Computed values

lithium niobate-type magnesium titanate, +2.25% uniaxial strain along [1-100], other dimensions held by PBEsol+U → calculated band gap 3.8 eV [experiment: unstrained MgTiO3 (geikielite, R-3): band gap 3.7 eV]
rhombohedral Lu4Si3GeO14 in R-3m, rhombohedral by GGA-PBEsol → strong-absorption onset (α = 10 μm⁻¹) 5.552 eV, reflectivity R(λ = 589 nm) 12.90 %, refractive index at a wavelength of 589 nm 2.121, extinction coefficient at 589 nm 0.000, refractive index at a wavelength of 193 nm 2.578, extinction coefficient at 193 nm 0.696
hexagonal TaWIr6 in P-6m2, hexagonal, -1% biaxial strain in the (0001) plane by GGA-PBEsol → V/N 14 Å³ per atom
triclinic HfNb3In2 in P1, triclinic, -1% biaxial strain in the (001) plane by r2SCAN meta-GGA → maximum distance from Hf to its first-shell neighbors 3.603 angstrom, strain perpendicular to the (001) plane 0.918 %
monoclinic Hf2NbVO8F2 in Cm, monoclinic, at 2 GPa by r2SCAN meta-GGA (remark: doubtful: a label or description may not fit the structure that was computed) → maximum distance from Hf to its first-shell neighbors 2.293 angstrom
orthorhombic K2Au2SnTe4 in C222, orthorhombic by PET-MAD-S 1.6 (machine-learned potential) (remark: without LO-TO splitting) → highest phonon wavenumber at q = 0 (without LO–TO splitting) 177 cm⁻¹
Ba5Hf4Se13 in I4/mmm by r2SCAN meta-GGA → density ρ 6.272 g/cc, mean NN distance 2.795 angstrom, length of lattice vector a 5.202 angstrom, c lattice constant 47.49 angstrom, average distance from the Se site to its first coordination shell 2.613 angstrom
tetragonal FePd3Ni4 in I4/mmm, tetragonal by GGA-PBEsol → density ρ 10.38 g/cc, mean NN distance 2.545 angstrom, length of lattice vector a 3.697 angstrom, c lattice constant 14.28 angstrom, average nearest-neighbor distance at the 12-coordinate Fe site 2.557 angstrom
monoclinic PtPdSi2 in P21/m, monoclinic, +3.6% biaxial strain in the (010) plane, other dimensions held by SCAN → DOS within ~0.2 eV of EF 0.267 states/eV per atom
C4H12CuN2O4 in P21/c by HSE06+D3 → V/N 8 Å³ per atom [experiment: volume 8.71 Å³/atom (295 K, diffraction)]
InSbSe3 in Cmc21 by HSE06+D3 → calculated band gap 0.8 eV [experiment: InSbSe3 (α, orthorhombic): band gap 1.1 eV]
monoclinic MnPd4Pt in C2/m, monoclinic, +3% biaxial strain in the (001) plane, other dimensions held by HSE06 hybrid DFT → DOS within ~0.4 eV of EF 0.600 states/eV per atom, spin polarisation near the Fermi level -35.51 %, max. atomic spin moment ms 4.543 μB
tetragonal Ba2OsP2 in I4/mmm, tetragonal, at 3 GPa by r2SCAN meta-GGA → net spin moment 0.1 μB per atom
orthorhombic ZrTi5Ga2O2 in Amm2, orthorhombic by r2SCAN meta-GGA → formation energy from the elements -1.5 eV per atom
tetragonal UNiP2 in P4/nmm, tetragonal by PET-OMat-S (machine-learned potential) → V/N 16 Å³ per atom
rhombohedral TlAg2BiCl6 in R-3, rhombohedral by HSE06 hybrid DFT → calculated band gap 4.1 eV
CrFe2ZnN in P4/mmm by GAM (remark: doubtful) → V/N 12 Å³ per atom
Au4Ag in I4/m by r2SCAN meta-GGA → calculated band gap 0.0 eV
monoclinic CeY3Rh4P4 in C2, monoclinic, +2% biaxial strain in the (001) plane, other dimensions held by HSE06 hybrid DFT (remark: doubtful: the average over energy may be far from the value at the Fermi level itself, and can even change the other way) → DOS within ~0.4 eV of EF 0.449 states/eV per atom
monoclinic LiCu2TaSeS3 in Cm, monoclinic by TM → calculated band gap 1.8 eV
VAg2 in C2/m by PET-OMat-S (machine-learned potential) → formation energy from the elements 0.3 eV per atom
orthorhombic SrYAuSe3 in Cmcm, orthorhombic by HSE06 hybrid DFT → calculated lowest direct band-gap energy E_dir 2.042 eV
double perovskite barium manganese tungstate by GGA-PBEsol (remark: not the ground state) → shear modulus (VRH average) 59.54 GPa, Young's modulus (Voigt–Reuss–Hill average) 153.6 GPa, elastic stiffness constant C11 178.2 GPa, elastic stiffness constant C12 93.67 GPa, elastic stiffness constant C44 74.90 GPa, max. atomic spin moment ms 4.365 μB [experiment: ordered moment 4.5 μB (for Mn, give or take 0.1, at 2 K, by neutron diffraction, on a powder)]
monoclinic HfPtSSe3 in Cm, monoclinic by HSE06+D3 → calculated lowest direct band-gap energy E_dir 1.788 eV, 50th-percentile optical transition energy 4.334 eV
tetragonal Ir4ZnGa3 in P4/mmm, tetragonal by SCAN → formation energy from the elements -0.4 eV per atom
tetragonal Ba2Cu4Sn3Bi in P-4m2, tetragonal by r2SCAN meta-GGA (remark: doubtful) → DOS within ~0.2 eV of EF 0.517 states/eV per atom
orthorhombic Sr2Os4GeP3 in Amm2, orthorhombic by DFT-LDA → calculated band gap 0.0 eV
hexagonal Bi2Si3O9 in P63/m, hexagonal, +0.75% biaxial strain in the (10-10) plane by r2SCAN meta-GGA → V/N 14 Å³ per atom
monoclinic Cu4PbSiS4Se2 in Cm, monoclinic, -3.6% biaxial strain in the (001) plane, other dimensions held by r2SCAN meta-GGA → DOS within ~0.4 eV of EF 0.267 states/eV per atom, E(ε) − E(0) 27.21 meV/atom, average in-plane stress (σxx + σyy)/2 (tensile > 0) -6.518 GPa
orthorhombic La3ScBiSb3 in Amm2, orthorhombic by GAM → V/N 35 Å³ per atom
tetragonal CdPt5Pd2 in I4/mmm, tetragonal, +5.4% shear strain between [001] and [100] by r2SCAN+D3(BJ) → DOS within ~0.2 eV of EF 1.043 states/eV per atom, shear stress 4.667 GPa
tetragonal V2Pd3Zn in P4/mmm, tetragonal by r2SCAN meta-GGA → DOS within ~0.2 eV of EF 0.716 states/eV per atom